First-principles data

- Ru<sub>2</sub>B<sub>3</sub> (space group P6<sub>3</sub>/mmc), +1% (0001) biaxial strain: LDA electronic DOS in a window of about ±0.2 eV centered on the Fermi energy 0.201 states/eV per atom, E<sub>strain</sub> 3.633 meV atom⁻¹, average of the two in-plane principal stresses (tension taken as positive) 6.262 GPa
- trigonal Re2 S1 Se3 (space group P3m1, No. 156): PBE (remark: doubtful: it includes the strain energy of another functional's geometry) ΔH<sub>f</sub> -0.11 eV per atom
- Au<sub>8</sub>Ca<sub>3</sub> (space group Im-3m): r²SCAN electronic DOS in a window of about ±0.4 eV centered on the Fermi energy 0.384 states/eV per atom
- SnSrBr<sub>2</sub>I<sub>2</sub> (space group R3m): HSEsol calculated minimum direct energy gap 2.917 eV
- NiMn<sub>3</sub>N (space group P-4m2): PBEsol volume per atom 10.5 Å³ per atom; vs observed: NiMn3N (Pm-3m): volume = 11.74 Å³/atom (diffraction)
- GeSi<sub>2</sub>C<sub>2</sub>Sn (space group Imm2): MACE-MPA-0 (machine-learned potential) ΔH<sub>f</sub> 0.18 eV per atom
- S1 Se1 Sn4 Te2 (space group Pm, No. 6), +1.6% biaxial strain in the (001) plane, other dimensions held: GW (G0W0 from PBE) calculated minimum direct energy gap 1.228 eV
- NaCl-type BiSc, uniaxial strain ∥ [111]: +0.5%: PBEsol softest optical mode frequency at q = 0 (negative if unstable) 196.1 cm⁻¹
- LiEu2Ge2 (space group P4/mbm): PBE+U total magnetic moment per atom 2.92 μB per atom
- In<sub>3</sub>Mg (space group Pm-3m): PBEsol softest optical mode frequency at q = 0 (negative if unstable) 64.70 cm⁻¹
- GeSi<sub>2</sub> (space group P-3m1), +3.6% (0001) biaxial strain: PBE softest optical mode frequency at q = 0 (negative if unstable) 72.15 cm⁻¹
- Ni<sub>2</sub>Rh (space group P-3m1): MACE-MPA-0 (machine-learned potential) Voigt–Reuss–Hill shear modulus 103.9 GPa, polycrystalline Young's modulus (Hill) 269.5 GPa, elastic stiffness c11 377.3 GPa, elastic stiffness c12 155.4 GPa, elastic stiffness c13 129.9 GPa, elastic stiffness c33 406.8 GPa
- Zn<sub>4</sub>MgSeTe<sub>4</sub> (space group Imm2): PBE longest Mg–neighbour distance in the first coordination sphere 2.786 Å
- BiInCs<sub>2</sub>Cl<sub>6</sub> (space group P4/mmm), under +1.5% shear between [110] and [001]: PBEsol calculated energy gap 0.00 eV
- wurtzite ZnO (space group P63mc), -0.5% uniaxial strain along [0001]: PBE (remark: doubtful) static dielectric constant ε<sub>0</sub> 11.0; vs observed: unstrained ZnO (P63mc): static permittivity = 8.75
- ScInN2 (space group R-3m), -0.8% biaxial strain in the (0001) plane: PBEsol (remark: doubtful) birefringence (n<sub>e</sub> − n<sub>o</sub>) -0.058